Relaxed structures from a DFT study of Sn on Se's site in PbSe (Fm-3m)

They can include metastable forms and reference structures, such as a clean host or a free molecule. Learned potentials proposed many of the starting structures, and made any amorphous part.

A periodic cell (Pb27Se26Sn, charge -1, net moment 1 μB), relaxed in HSE06:
54
Lattice="9.2109 0 -9.2109 0 9.2109 -9.2109 9.2109 9.2109 0" pbc="T T T"
Pb 12.282 9.237 -15.366
Sn 12.293 12.284 -15.354
Se 15.398 15.359 -15.352
Se 9.202 9.212 -15.344
Pb 9.225 12.29 -15.315
Se 9.219 6.15 -12.268
Se 6.159 9.208 -12.278
Pb 9.21 9.198 -12.311
Se 12.293 9.21 -12.252
Se 9.226 12.286 -12.276
Pb 12.21 12.269 -12.324
Se 15.392 12.282 -12.256
Pb 18.393 12.28 -12.278
Pb 15.323 15.335 -12.321
Se 12.294 15.362 -12.251
Pb 15.364 12.279 -9.254
Se 9.206 3.076 -9.229
Se 6.169 6.147 -9.216
Pb 9.216 6.132 -9.22
Se 12.302 6.146 -9.235
Pb 15.335 6.149 -9.222
Se 3.091 9.209 -9.235
Pb 6.123 9.198 -9.225
Se 9.229 9.213 -9.207
Pb 12.277 9.209 -9.206
Se 15.379 9.209 -9.217
Pb 3.113 12.288 -9.208
Se 6.16 12.283 -9.211
Pb 9.222 12.283 -9.214
Se 12.28 12.283 -9.18
Se 9.229 15.36 -9.207
Pb 12.277 15.356 -9.212
Pb 0.014 6.147 -6.159
Pb 6.105 6.138 -6.162
Pb 12.264 6.114 -6.169
Pb 9.232 9.208 -6.159
Pb 15.324 9.201 -6.161
Pb 6.119 12.267 -6.226
Se 9.254 12.284 -6.157
Pb 12.277 12.28 -6.16
Se 6.131 3.074 -6.117
Se 3.091 6.083 -6.136
Se 9.203 6.145 -6.133
Se 6.185 9.21 -6.142
Se 12.296 9.274 -6.14
Se 3.111 3.077 -3.099
Pb 6.114 3.066 -3.106
Pb 3.06 6.138 -3.118
Se 6.16 6.148 -3.066
Pb 9.211 6.151 -3.098
Pb 6.118 9.216 -3.102
Se 9.218 9.211 -3.057
Pb 12.271 9.203 -3.111
Pb 0.011 0.012 -0.004

A periodic cell (Pb27Se26Sn, charge -2), relaxed in HSE06:
54
Lattice="9.2109 0 -9.2109 0 9.2109 -9.2109 9.2109 9.2109 0" pbc="T T T"
Pb 9.239 9.228 -18.399
Pb 12.299 12.282 -18.349
Pb 12.284 9.275 -15.351
Pb 15.278 12.275 -15.379
Pb 12.273 15.284 -15.361
Se 15.392 15.373 -15.371
Se 9.183 9.192 -15.33
Pb 9.287 12.283 -15.338
Sn 12.286 12.281 -15.349
Pb 12.256 12.276 -12.355
Se 9.184 6.159 -12.25
Se 6.135 9.193 -12.292
Pb 9.215 9.227 -12.29
Pb 15.326 9.22 -12.309
Se 15.369 12.279 -12.267
Pb 9.212 15.337 -12.293
Pb 15.321 15.333 -12.315
Se 12.268 9.186 -12.242
Se 9.172 12.286 -12.238
Se 12.265 15.375 -12.245
Se 6.19 12.283 -9.252
Se 9.205 3.077 -9.222
Pb 3.079 6.12 -9.188
Pb 9.233 6.134 -9.193
Se 6.177 6.156 -9.24
Se 12.307 6.166 -9.245
Se 3.098 9.19 -9.242
Pb 6.137 9.226 -9.209
Se 9.23 9.202 -9.196
Pb 12.295 9.236 -9.182
Se 15.39 9.198 -9.239
Pb 9.251 12.286 -9.174
Se 12.296 12.284 -9.17
Pb 15.351 12.281 -9.216
Pb 6.134 15.336 -9.213
Se 9.229 15.373 -9.198
Pb 6.105 6.11 -6.158
Se 6.184 9.185 -6.158
Pb 15.323 9.231 -6.153
Se 6.109 3.068 -6.144
Pb 0.026 6.119 -6.137
Se 3.076 6.092 -6.138
Se 9.181 6.167 -6.121
Pb 9.243 9.238 -6.132
Se 12.288 9.259 -6.138
Se 9.255 12.285 -6.132
Pb 12.282 12.28 -6.142
Se 3.068 3.07 -3.105
Pb 6.097 3.066 -3.116
Pb 3.055 6.112 -3.106
Se 6.133 6.154 -3.083
Pb 12.271 9.23 -3.1
Pb 9.21 12.282 -3.073
Se 9.187 9.201 -3.038

A periodic cell (Pb27Se26Sn, charge +2, net moment 2 μB), relaxed in HSE06:
54
Lattice="9.2109 0 -9.2109 0 9.2109 -9.2109 9.2109 9.2109 0" pbc="T T T"
Pb 9.209 9.2 -18.409
Sn 12.898 12.89 -15.453
Se 9.179 9.213 -15.394
Se 14.88 14.852 -15.385
Pb 9.279 6.196 -15.332
Pb 6.19 9.169 -15.31
Se 9.172 6.132 -12.336
Se 6.12 9.167 -12.319
Se 12.271 9.279 -12.333
Se 15.391 12.208 -12.29
Se 9.238 12.281 -12.325
Se 12.224 15.426 -12.323
Pb 9.248 3.077 -12.205
Pb 6.145 6.094 -12.228
Pb 12.293 6.226 -12.196
Pb 3.101 9.241 -12.195
Pb 9.234 9.193 -12.247
Pb 6.212 12.232 -12.165
Pb 12.323 12.322 -12.199
Pb 9.214 15.371 -12.194
Se 6.053 6.071 -9.255
Pb 9.209 12.278 -9.282
Se 9.18 3.057 -9.243
Pb 9.195 6.15 -9.221
Pb 3.062 6.205 -9.226
Se 12.201 6.181 -9.242
Pb 6.156 9.149 -9.217
Se 15.285 9.148 -9.211
Se 9.15 9.201 -9.241
Pb 12.295 9.245 -9.243
Se 3.007 9.255 -9.237
Se 6.1 12.213 -9.212
Pb 15.381 12.22 -9.229
Se 12.249 12.329 -9.249
Pb 6.101 15.261 -9.165
Se 9.126 15.327 -9.237
Se 6.274 2.888 -6.165
Se 9.068 6.13 -6.181
Se 2.935 6.333 -6.174
Se 6.108 9.002 -6.161
Se 12.261 9.447 -6.191
Se 9.397 12.283 -6.2
Pb 9.134 3.032 -6.124
Pb 3.141 3.158 -6.093
Pb 6.175 6.09 -6.083
Pb 12.012 6.593 -6.06
Pb 3.13 9.201 -6.108
Pb 9.242 9.194 -6.123
Pb 6.554 11.925 -6.002
Se 3.105 3.139 -3.122
Se 6.093 6.073 -3.089
Se 9.195 9.221 -3.126
Pb 6.186 9.132 -2.963
Pb 3.05 3.096 -0.124

A periodic cell (Pb27Se26Sn, charge +4), relaxed in DD-RSH-CAM:
54
Lattice="9.2109 0 -9.2109 0 9.2109 -9.2109 9.2109 9.2109 0" pbc="T T T"
Pb 18.364 18.353 -18.408
Sn 13.523 13.421 -16.614
Se 15.218 15.269 -15.459
Se 9.19 9.194 -15.353
Pb 9.174 6.146 -15.318
Pb 15.357 18.369 -15.322
Se 9.205 6.11 -12.285
Se 6.109 9.215 -12.266
Se 12.259 9.192 -12.272
Se 9.202 12.262 -12.284
Pb 12.264 6.145 -12.224
Pb 6.147 6.157 -12.222
Pb 9.182 9.16 -12.237
Pb 15.359 9.156 -12.212
Pb 6.158 12.261 -12.245
Se 15.35 12.266 -12.212
Pb 18.359 12.265 -12.22
Pb 9.171 15.346 -12.229
Se 12.257 15.35 -12.217
Pb 12.278 18.348 -12.214
Pb 12.229 12.211 -12.145
Se 12.255 12.233 -9.276
Se 9.128 3.05 -9.222
Se 6.138 6.198 -9.217
Pb 9.166 6.151 -9.201
Se 3.026 9.139 -9.201
Pb 6.149 9.201 -9.197
Se 9.184 9.208 -9.202
Pb 12.273 9.151 -9.196
Se 15.303 9.301 -9.18
Pb 9.179 12.251 -9.223
Pb 15.321 12.279 -9.182
Se 6.098 12.43 -9.174
Se 9.253 15.323 -9.2
Pb 12.267 15.329 -9.185
Se 12.369 6.049 -9.095
Se 9.31 12.257 -6.157
Se 6.207 3.028 -6.123
Pb 9.081 3.002 -6.087
Pb 6.146 6.131 -6.106
Se 9.151 6.131 -6.13
Se 3.015 6.21 -6.096
Pb 3.013 9.052 -6.063
Pb 9.162 9.139 -6.116
Se 6.114 9.152 -6.112
Se 12.261 9.27 -6.14
Pb 12.258 12.25 -6.093
Pb 12.014 6.494 -5.844
Pb 6.509 11.991 -5.799
Se 3.077 3.056 -3.163
Se 6.117 6.122 -3.117
Se 9.195 9.211 -3.074
Pb 2.713 2.757 -0.363
Pb 6.304 6.312 -0.146

A periodic cell (Pb27Se26Sn, charge +2), relaxed in DD-RSH-CAM with forces of up to 0.12 eV/Å left:
54
Lattice="9.2109 0 -9.2109 0 9.2109 -9.2109 9.2109 9.2109 0" pbc="T T T"
Sn 12.865 13.717 -15.938
Se 9.218 9.213 -15.376
Se 15.112 15.173 -15.378
Pb 9.183 6.178 -15.318
Pb 12.245 9.334 -15.304
Se 9.232 6.085 -12.306
Se 6.136 9.146 -12.298
Pb 9.226 9.144 -12.286
Se 12.295 9.205 -12.304
Pb 6.221 12.194 -12.252
Se 9.248 12.239 -12.322
Se 15.404 12.212 -12.32
Pb 12.257 6.173 -12.243
Pb 3.088 9.191 -12.218
Pb 12.309 12.234 -12.184
Pb 9.108 15.301 -12.169
Pb 15.346 15.283 -12.248
Se 12.296 15.261 -12.055
Se 9.247 3.003 -9.267
Pb 9.185 12.194 -9.289
Se 12.324 12.192 -9.345
Pb 15.397 12.188 -9.254
Se 6.135 6.046 -9.209
Pb 9.188 6.073 -9.194
Se 3.077 9.102 -9.235
Pb 6.186 9.123 -9.245
Se 9.219 9.144 -9.216
Se 15.366 9.127 -9.228
Pb 12.316 9.187 -9.182
Se 6.157 12.209 -9.234
Pb 6.178 15.288 -9.239
Se 9.21 15.268 -9.198
Pb 9.199 18.357 -9.221
Pb 3.068 6.1 -9.13
Se 12.304 5.963 -8.975
Se 12.39 9.661 -6.274
Se 6.265 2.982 -6.182
Pb 9.106 3.025 -6.164
Se 8.993 6.071 -6.157
Se 6.148 9.101 -6.155
Pb 15.325 9.188 -6.158
Se 9.311 12.277 -6.214
Pb 3.06 3.232 -6.131
Pb 6.071 6.107 -6.128
Pb 9.154 9.203 -6.149
Pb 6.375 12.071 -6.138
Se 2.94 6.487 -6.011
Pb 11.675 6.877 -5.514
Se 3.143 3.046 -3.168
Se 6.121 6.057 -3.071
Se 9.22 9.172 -3.089
Pb 9.193 12.228 -3.053
Pb 6.162 9.146 -3.048
Pb 3.067 2.852 -0.234

A periodic cell (Pb27Se26Sn, charge +1, net moment 1 μB), relaxed in DD-RSH-CAM:
54
Lattice="9.2109 0 -9.2109 0 9.2109 -9.2109 9.2109 9.2109 0" pbc="T T T"
Pb 9.223 6.197 -15.37
Se 9.215 9.251 -15.351
Pb 15.331 18.351 -15.352
Sn 12.298 12.29 -15.343
Se 15.402 15.336 -15.307
Pb 9.2 3.074 -12.266
Se 9.256 6.142 -12.274
Pb 6.149 6.154 -12.274
Pb 12.29 6.188 -12.314
Pb 9.211 9.185 -12.308
Se 9.278 12.296 -12.3
Pb 12.284 18.357 -12.308
Se 6.18 9.236 -12.245
Se 12.324 9.249 -12.245
Pb 6.208 12.277 -12.21
Pb 12.296 12.259 -12.158
Se 15.407 12.291 -12.231
Se 12.33 15.339 -12.237
Pb 9.153 12.284 -9.271
Pb 6.157 3.071 -9.224
Se 9.201 3.081 -9.225
Se 6.154 6.137 -9.171
Se 12.287 6.115 -9.205
Pb 3.055 6.192 -9.202
Pb 9.193 6.159 -9.234
Pb 15.333 6.165 -9.199
Pb 12.258 9.141 -9.212
Se 3.075 9.245 -9.214
Pb 6.116 9.183 -9.215
Se 9.223 9.237 -9.208
Se 15.358 9.235 -9.174
Se 6.122 12.292 -9.15
Se 12.271 12.294 -9.195
Se 9.224 15.344 -9.205
Pb 12.268 6.194 -6.153
Pb 3.067 9.143 -6.155
Pb 9.221 9.141 -6.17
Se 9.229 12.298 -6.154
Se 6.16 3.093 -6.093
Pb 9.099 3.07 -6.148
Se 3.102 6.041 -6.115
Se 9.221 6.119 -6.139
Pb 6.11 6.186 -6.134
Se 6.189 9.249 -6.103
Se 12.302 9.308 -6.127
Pb 6.267 12.249 -6.125
Pb 12.284 12.25 -6.142
Se 3.129 3.093 -3.057
Pb 9.224 6.169 -3.09
Pb 6.149 9.187 -3.061
Se 9.254 9.239 -3.07
Se 6.186 6.129 -3.029
Pb 3.055 3.062 -0.117
Pb 9.187 9.19 -0.029

A periodic cell (Pb27Se26Sn, net moment 2 μB), relaxed in DD-RSH-CAM:
54
Lattice="9.2109 0 -9.2109 0 9.2109 -9.2109 9.2109 9.2109 0" pbc="T T T"
Pb 9.233 6.179 -15.353
Pb 15.328 18.392 -15.355
Se 9.209 9.238 -15.34
Sn 12.296 12.308 -15.337
Se 15.393 15.355 -15.331
Pb 9.202 3.073 -12.272
Se 9.227 6.145 -12.261
Pb 12.282 6.172 -12.305
Se 6.165 9.224 -12.258
Pb 9.213 9.202 -12.296
Pb 6.17 12.277 -12.253
Se 9.239 12.291 -12.274
Pb 15.347 15.359 -12.287
Pb 12.278 18.392 -12.306
Se 12.303 9.234 -12.242
Pb 12.298 12.274 -12.197
Se 15.387 12.289 -12.248
Se 12.304 15.356 -12.241
Pb 6.151 3.071 -9.22
Se 9.209 3.081 -9.213
Se 6.162 6.144 -9.196
Se 12.297 6.14 -9.213
Pb 3.069 6.177 -9.19
Pb 9.211 6.155 -9.211
Pb 15.342 6.15 -9.201
Se 3.083 9.234 -9.214
Pb 6.126 9.201 -9.211
Se 9.221 9.227 -9.202
Pb 12.275 9.182 -9.193
Se 15.371 9.226 -9.196
Se 6.147 12.29 -9.185
Pb 9.187 12.287 -9.234
Se 12.284 12.297 -9.198
Se 9.222 15.356 -9.202
Pb 9.208 18.412 -9.213
Pb 9.144 3.077 -6.159
Pb 3.076 3.081 -6.134
Se 6.158 3.087 -6.107
Se 3.091 6.09 -6.121
Se 9.209 6.142 -6.127
Pb 6.116 6.17 -6.14
Pb 12.274 6.186 -6.145
Pb 3.072 9.201 -6.141
Se 6.181 9.234 -6.121
Pb 9.23 9.186 -6.146
Se 12.298 9.306 -6.126
Pb 6.223 12.272 -6.126
Se 9.225 12.299 -6.138
Se 3.106 3.087 -3.053
Pb 9.222 6.152 -3.08
Pb 6.136 9.197 -3.074
Se 9.227 9.228 -3.051
Se 6.167 6.143 -3.045
Pb 3.049 3.071 -0.07

A periodic cell (Pb27Se26Sn, charge -1, net moment 1 μB), relaxed in DD-RSH-CAM:
54
Lattice="9.2109 0 -9.2109 0 9.2109 -9.2109 9.2109 9.2109 0" pbc="T T T"
Sn 12.293 12.284 -15.354
Se 15.398 15.358 -15.353
Se 9.201 9.213 -15.345
Pb 9.223 12.289 -15.32
Se 9.217 6.15 -12.268
Se 6.157 9.207 -12.279
Pb 9.21 9.199 -12.309
Se 12.292 9.211 -12.252
Se 9.225 12.286 -12.277
Pb 12.217 12.27 -12.318
Se 15.391 12.281 -12.256
Pb 18.395 12.28 -12.279
Pb 15.324 15.336 -12.32
Se 12.293 15.361 -12.251
Pb 15.364 12.279 -9.251
Se 9.204 3.077 -9.231
Pb 3.067 6.147 -9.212
Se 6.169 6.147 -9.218
Pb 9.216 6.134 -9.22
Se 12.302 6.144 -9.236
Pb 15.337 6.148 -9.222
Se 3.091 9.21 -9.236
Pb 6.124 9.199 -9.225
Se 9.228 9.213 -9.207
Pb 12.278 9.206 -9.207
Se 15.38 9.209 -9.219
Pb 3.109 12.287 -9.212
Se 6.159 12.283 -9.212
Pb 9.218 12.283 -9.217
Se 12.278 12.282 -9.181
Se 9.229 15.36 -9.207
Pb 0.014 6.149 -6.158
Pb 6.107 6.14 -6.162
Pb 12.265 6.124 -6.168
Pb 3.071 9.226 -6.155
Pb 9.231 9.206 -6.158
Pb 15.325 9.199 -6.162
Pb 6.123 12.268 -6.219
Se 9.254 12.284 -6.158
Pb 12.278 12.28 -6.16
Se 6.129 3.074 -6.116
Se 3.09 6.084 -6.136
Se 9.201 6.144 -6.134
Se 6.185 9.211 -6.143
Se 12.296 9.273 -6.141
Se 3.111 3.077 -3.1
Pb 6.12 3.066 -3.102
Pb 3.059 6.141 -3.116
Se 6.159 6.147 -3.067
Pb 9.211 6.15 -3.096
Pb 6.119 9.215 -3.102
Se 9.216 9.211 -3.057
Pb 12.271 9.201 -3.109
Pb 0.01 0.011 -0.004

A periodic cell (Pb27Se26Sn, charge -2), relaxed in DD-RSH-CAM:
54
Lattice="9.2109 0 -9.2109 0 9.2109 -9.2109 9.2109 9.2109 0" pbc="T T T"
Pb 9.238 9.229 -18.4
Pb 12.303 12.284 -18.369
Pb 12.285 9.255 -15.351
Pb 15.298 12.275 -15.383
Pb 12.273 15.305 -15.361
Se 15.391 15.366 -15.371
Se 9.185 9.2 -15.329
Pb 9.268 12.285 -15.334
Sn 12.287 12.281 -15.349
Se 6.135 9.192 -12.292
Pb 9.216 9.227 -12.29
Pb 15.325 9.221 -12.31
Pb 12.252 12.277 -12.335
Se 15.36 12.278 -12.275
Pb 18.414 12.282 -12.278
Pb 9.212 15.335 -12.294
Pb 15.32 15.331 -12.315
Se 9.183 6.159 -12.249
Se 12.267 9.194 -12.244
Se 9.178 12.284 -12.244
Se 12.265 15.367 -12.247
Se 9.213 3.077 -9.214
Pb 3.08 6.127 -9.19
Pb 9.233 6.132 -9.194
Se 6.179 6.156 -9.241
Se 12.307 6.159 -9.243
Se 3.098 9.198 -9.239
Pb 6.137 9.227 -9.209
Se 9.232 9.201 -9.195
Pb 12.295 9.229 -9.184
Se 15.391 9.198 -9.239
Se 6.185 12.282 -9.245
Pb 9.242 12.285 -9.183
Se 12.293 12.283 -9.184
Pb 15.357 12.281 -9.223
Pb 6.132 15.334 -9.212
Se 9.229 15.373 -9.196
Pb 6.106 6.117 -6.159
Se 6.182 9.193 -6.158
Pb 15.324 9.224 -6.154
Pb 3.072 3.07 -6.142
Se 6.122 3.068 -6.141
Pb 0.025 6.126 -6.136
Se 3.077 6.102 -6.138
Se 9.182 6.16 -6.12
Pb 9.242 9.231 -6.133
Se 12.287 9.25 -6.138
Se 9.242 12.285 -6.134
Se 3.072 3.07 -3.092
Pb 6.106 3.066 -3.108
Pb 3.055 6.12 -3.105
Se 6.133 6.156 -3.082
Pb 12.27 9.223 -3.099
Se 9.186 9.2 -3.036

A periodic cell (Pb27Se26Sn, charge +2, net moment 2 μB), relaxed in DD-RSH-CAM:
54
Lattice="9.2109 0 -9.2109 0 9.2109 -9.2109 9.2109 9.2109 0" pbc="T T T"
Pb 15.31 15.267 -18.372
Sn 12.881 12.864 -15.452
Se 9.184 9.214 -15.389
Se 14.898 14.863 -15.38
Pb 9.268 6.185 -15.335
Pb 6.18 9.141 -15.31
Se 9.18 6.134 -12.334
Se 6.124 9.164 -12.315
Se 12.272 9.282 -12.335
Se 15.383 12.212 -12.287
Se 9.253 12.282 -12.324
Se 12.232 15.42 -12.323
Pb 9.241 3.078 -12.22
Pb 6.153 6.093 -12.242
Pb 12.293 6.237 -12.202
Pb 3.104 9.241 -12.202
Pb 9.236 9.195 -12.246
Pb 6.223 12.228 -12.17
Pb 12.327 12.315 -12.217
Pb 9.213 15.368 -12.198
Pb 9.198 12.275 -9.282
Se 9.177 3.058 -9.24
Se 6.053 6.067 -9.247
Pb 3.049 6.213 -9.214
Pb 9.202 6.152 -9.222
Se 12.21 6.171 -9.236
Se 15.284 9.145 -9.204
Pb 6.15 9.155 -9.217
Se 9.146 9.203 -9.235
Pb 12.283 9.236 -9.244
Se 3.01 9.262 -9.232
Se 6.083 12.22 -9.192
Pb 15.38 12.212 -9.238
Se 12.255 12.329 -9.243
Se 9.117 15.326 -9.235
Pb 9.206 18.409 -9.204
Se 6.281 2.893 -6.175
Se 9.066 6.133 -6.176
Se 2.931 6.337 -6.166
Se 6.111 9.008 -6.16
Se 12.262 9.451 -6.187
Se 9.4 12.279 -6.205
Pb 9.164 3.036 -6.127
Pb 3.146 3.175 -6.094
Pb 6.157 6.085 -6.08
Pb 12.015 6.591 -6.074
Pb 3.129 9.215 -6.111
Pb 9.24 9.196 -6.129
Pb 6.56 11.928 -5.996
Se 3.111 3.142 -3.119
Se 6.096 6.074 -3.085
Se 9.202 9.219 -3.128
Pb 6.181 9.138 -2.971
Pb 3.036 3.096 -0.113
